Calculated properties

Within PBE, hexagonal PdBi [P6_3/mmc, No. 194] is found to have a mean atomic volume of 23.3 Å3/atom. Experiment gives it a volume of 22.04 Å³/atom (diffraction).

Within r2SCAN, orthorhombic NpPt [Cmcm, No. 63] is found to have a mean atomic volume of 23.3 Å3/atom.

Rh7Si6Te8 [P21/c] was studied in r2SCAN+rVV10, where its mean atomic volume equals 19.5 Å3/atom.

wolframite-type ScTaO4 [P2/c] was studied in r2SCAN, where its mean atomic volume equals 11.7 Å3/atom.

tetragonal AgCuZnCl4 [I-4, No. 82] was studied in r2SCAN, where its mean atomic volume equals 23.8 Å3/atom.

Within PBE, half-Heusler MgCuBi [F-43m, No. 216] is found to have a mean atomic volume of 22.2 Å3/atom.

Within PBE, hexagonal PbTaS2 [P-6m2, No. 187] is found to have a mean atomic volume of 22.3 Å3/atom.

tetragonal Na2Ba2Ta3O10 [I4/mmm, No. 139] was studied in r2SCAN, where its mean atomic volume equals 13.5 Å3/atom.

Within r2SCAN, hexagonal Hf4Hg4N3 [P-6m2, No. 187] is found to have a mean atomic volume of 17.1 Å3/atom.

Within r2SCAN+rVV10, Ruddlesden-Popper barium orthoplumbate is found to have a mean atomic volume of 17.5 Å3/atom. Experimentally, it has a volume of 17.44 Å³/atom (diffraction).

α-lead orthovanadate was studied in r2SCAN+rVV10, where its mean atomic volume equals 14.8 Å3/atom. Experiment gives Pb3V2O8 (R-3m) a volume of 16.27 Å³/atom (diffraction).

orthorhombic cadmium orthosilicate [Fddd, No. 70] was studied in r2SCAN, where its mean atomic volume equals 12.5 Å3/atom.

Within r2SCAN, Rb2UO4 [I4/mmm] is found to have a mean atomic volume of 19.0 Å3/atom.

Ho2NiSb2 [P-4m2] was studied in r2SCAN, where its mean atomic volume equals 24.3 Å3/atom.

Within PBEsol, trigonal CaAl2Si2 [P-3m1, No. 164] is found to have a mean atomic volume of 20.6 Å3/atom. In the lab, it shows a volume of 21.11 Å³/atom (diffraction).

Within PBE, NiAs-type PtSn is found to have a mean atomic volume of 20.9 Å3/atom. Measurements on it find a volume of 19.91 Å³/atom (diffraction).

Within r2SCAN, rhombohedral Cu3ZnScS4 [R3m, No. 160] is found to have a mean atomic volume of 17.7 Å3/atom.

Within r2SCAN, trigonal Li2EuS2 [P-3m1, No. 164] is found to have a mean atomic volume of 19.7 Å3/atom.

Within r2SCAN, cubic Ni6InSbH2 [Fm-3m, No. 225] (ISPIN = 1) is found to have a mean atomic volume of 10.4 Å3/atom.

Within r2SCAN, tetragonal PbLu3V4O16 [I-4, No. 82] is found to have a mean atomic volume of 13.1 Å3/atom.

Within r2SCAN+rVV10, orthorhombic Cs2YbI2Br2 [Cmmm, No. 65] is found to have a mean atomic volume of 42.2 Å3/atom.

zinc metagermanate ilmenite was studied in r2SCAN, where its mean atomic volume equals 9.9 Å3/atom.

Within r2SCAN, monoclinic SmCo2B2 [C2/c, No. 15] is found to have a mean atomic volume of 12.1 Å3/atom.

Within B3LYP, monoclinic Cs4GeO4 [C2/c, No. 15] is found to have a mean atomic volume of 25.8 Å3/atom.